DFT results

crystal; symmetry; theory; remark; heat of formation [eV per atom]; expt.
Ag₆MnTi; P4/mmm; PBEsol; -; 0.2; -
MoAu3Ni; C2/c; PBEsol; -; 0.2; -
BiIn₃Ag₂; Fmm2; PBEsol; -; 0.0; -
gallium niobate; P1; PBEsol; -; -2.4; -
Zn₃AuSr₂; Imm2; WC; -; -0.3; -
Y₃As₂Bi; P-3m1; HSE06; doubtful: it includes the strain energy of another functional's geometry; -1.6; -
BiGaCdSe; R3m; HSE06; doubtful: it includes the strain energy of another functional's geometry; -0.4; -
2H-tantalum disulfide; -; RPA@r2SCAN; -; -1.2; formation enthalpy = -354 kJ/mol (powder, Kubaschewski's thermochemical tables)
Al₆Ni₅; Immm; PBEsol; -; -0.6; -
La2Zn2Cu; C2/m; PBEsol; -; -0.2; -
TlFe₇N₂; P4/mmm; SCAN; doubtful; 0.0; -
AlCoPt; P6₃/mmc; PBEsol; -; -0.5; -